DFT results

AlNi6Ti (space group P4/mmm, No. 123); MACE-MPA-0 (machine-learned potential); average volume per atom 11.6 Å3/atom
rutile-type ZrO2 (space group P42/mnm), +3.6% biaxial strain in the (001) plane, other dimensions held; HSE06 hybrid DFT; computed lowest direct band-gap energy E_dir 5.112 eV; vs observed: unstrained ZrO2 (monoclinic, P21/c): smallest direct gap 5.3 eV (electron energy loss spectroscopy)
B2 MnZn (space group Pm-3m), +0.8% biaxial strain in the (001) plane; r2SCAN meta-GGA; total magnetic moment per atom 0.00 μB per atom
ZnBa2N2 (space group I4/mmm, No. 139), ε_biax = -3% in the (100) plane; DFT-LDA; energy difference ΔE with respect to the unstrained lattice 15.70 meV/atom; avg. in-plane stress (+ = tension) -4.015 GPa
BaMnSbBi (space group I4/mmm, No. 139); PET-OMat-S (machine-learned potential); formation energy -0.43 eV atom⁻¹
Zn2HgBeTe4 (space group P-4m2, No. 115), Pmm2 ordering, 57% unlike pairs; DFT (PBEsol); ΔE relative to the Pmm2 ordered structure (29% unlike pairs) 1.655 meV/atom
InScAl2N4 (space group P2/m, No. 10); MACE-MPA-0 (machine-learned potential); G_H 127.5 GPa; aggregate Young's modulus Y (VRH) 318.7 GPa; Poisson's ratio ν_H in the Hill approximation 0.249; polycrystalline longitudinal elastic wave velocity v_l 8.405 km s⁻¹; polycrystalline shear wave velocity 4.858 km s⁻¹; Debye temperature from elastic constants 736.5 K
BAl5N5P (space group P3m1, No. 156), +1.6% strain applied along the [0001] axis; DFT-LDA; average volume per atom 10.7 Å3/atom
ZnCdS2 (space group P3m1, No. 156), +1% strain applied along the [0001] axis; PET-OMAD-S (machine-learned potential); average volume per atom 22.0 Å3/atom
Tl2AgTiF6 (space group Fm-3m); DFT (PBEsol); compression modulus 36 GPa
MoNbN2 (space group P-6m2, No. 187); PW91; average volume per atom 10.5 Å3/atom
NaH2N (space group I-4, No. 82); DFT (PBEsol); computed lowest direct band-gap energy E_dir 2.050 eV